Computed values

Task: estimate the HSE06@PBE result for a (11-20) slab of magnesium silicon nitride (MgSiN2) (space group R3m) (thickness t = 7.7 Å).
Answer: calculated minimum direct energy gap 2.829 eV
When MgSiN2 (Pna21) is measured, the smallest direct gap is 6.35 eV (film, optical transmittance).